| formula | space group | case | lab value | theory | result |
|---|---|---|---|---|---|
| RuMoHf | P4mm | - | - | DFT-r2SCAN | magnetic moment 0.00 μB/atom |
| AlPS$_{4}$ | I222 | - | - | r2SCAN+rVV10 | shear modulus 9 GPa; Young's modulus 22 GPa |
| BiSn$_{2}$In | Pmmn | - | - | r2SCAN+rVV10 | formation energy 0.02 eV/atom |
| PbPd$_{9}$(113) | P4/mmm | - | - | DFT-r2SCAN | work function 4.70 eV |
| Fe$_{2}$LaGe$_{2}$ | I4/mmm | - | - | DFT-PBEsol | shear modulus 64 GPa; Young's modulus 164 GPa |
| NbNiYO$_{5}$ | P1 | - | - | r2SCAN+U | calculated band gap 1.50 eV |
| CuMgV2O6 | No. 13 | - | - | r2SCAN+U | calculated least direct gap 0.31 eV |
| BiRhScLi | F$\bar{4}$3m | - | - | DFT-PBEsol | formation energy -0.68 eV/atom |
| BiSc$_{2}$S | R$\bar{3}$m | - | - | DFT-r2SCAN | shear modulus 48 GPa; Young's modulus 120 GPa |
| CoBi$_{2}$O$_{5}$ | P1 | - | - | r2SCAN+U+rVV10 | largest atomic moment 1.79 μB; magnetisation 0.00 T; size of the spin polarisation at Fermi level 0.00 % |
| BaU2O6 | P4/mmm | - | - | harmonic phonons (r2SCAN+U, with PBEsol+U's Born charges) | lowest optical phonon at Γ (negative if imaginary) by r2SCAN+U 78 cm⁻¹; highest phonon at Γ without the LO shift by r2SCAN+U 730 cm⁻¹; lowest phonon among the waves that double the cell (negative if imaginary) by r2SCAN+U 26 cm⁻¹; most imaginary phonon (negative, or 0 if there is none) by r2SCAN+U 0 cm⁻¹; top of the phonon spectrum by r2SCAN+U 810 cm⁻¹; mean phonon frequency by r2SCAN+U 261 cm⁻¹ |
| PbTcNa$_{2}$ | R3m | - | - | DFT-r2SCAN | magnetic moment 0.00 μB/atom |
| NiCr2ZrO6 | R3 | - | - | r2SCAN+U | magnetic moment 0.40 μB/atom |
| Mg2Mo3O8 | P63mc | compare: elements | volume 10.93 Å³/atom (293 K, diffraction) | DFT (LDA) | volume in LDA 10.59 Å³ per atom; formation energy in LDA -2.579 eV per atom |
| MnVO3 | Cc | - | - | r2SCAN+U | formation energy -2.28 eV/atom |
| In$_{3}$Sc$_{3}$N$_{2}$O$_{2}$F$_{20}$ | P$\bar{1}$ | - | - | DFT-r2SCAN | formation energy -2.92 eV/atom |